DFT results

When Sr$_{3}$Ga$_{3}$N$_{5}$ (space group P$\bar{1}$) is calculated with r²SCAN+D3(BJ), the calculated widest gap near the Fermi level is 1.959 eV and the calculated gap between filled and empty levels is 1.959 eV.
We ran DD-r²SCANH on an In-on-Ga substitution (site 1 of 3) in Ga$_{7}$Te$_{10}$ (space group R32) (site fraction 1/14) and found that its calculated widest gap near the Fermi level is 1.706 eV and its calculated gap between filled and empty levels is 1.706 eV.
When a Pt-on-Ge substitution (site 2 of 3) in wollastonite-type CaGeO$_{3}$ (site fraction 1/6) is calculated with r²SCAN+rVV10, the calculated widest gap near the Fermi level is 2.069 eV and the calculated gap between filled and empty levels is 0.659 eV.
We ran DD-RSH-CAM on a neutral O vacancy in CaMoO$_{4}$ (space group I4$_{1}$/amd) (calculated in a cell of 48 atoms) (remark: doubtful) and found that its calculated widest gap near the Fermi level is 3.937 eV. In experiments on undoped CaMoO4 (tetragonal scheelite, I41/a), the band gap is 3.79 eV (powder, UV-vis diffuse reflectance).
We ran HSE06 hybrid DFT on a neutral Pb self-interstitial in PbSnSSe (space group P2/m) (calculated in a cell of 32 atoms) and found that its calculated widest gap near the Fermi level is 0.252 eV and its calculated gap between filled and empty levels is 0.252 eV.
When a Ta-on-Hf substitution in Ba$_{4}$HfO$_{6}$ (space group R$\bar{3}$c) (site fraction 1/4) is calculated with DFT (PBEsol), the calculated widest gap near the Fermi level is 2.988 eV and the calculated gap between filled and empty levels is 0.049 eV.
When In$_{5}$Ga$_{3}$Te$_{4}$Se$_{4}$ (space group Pm) is calculated with HSE03, the calculated widest gap near the Fermi level is 0.865 eV and the calculated gap between filled and empty levels is 0.865 eV.
When a Fe-on-Cd substitution in chalcopyrite CdGeP$_{2}$ (space group I$\bar{4}$2d) (site fraction 1/8) is calculated with HSE06 hybrid DFT, the calculated widest gap near the Fermi level is 1.453 eV, the calculated gap between filled and empty levels is 1.453 eV, the net spin moment of the cell is 4 μB and the largest spin moment on one atom is 3.510 μB. In experiments on undoped CdGeP2 (I-42d), the band gap is 1.8 eV.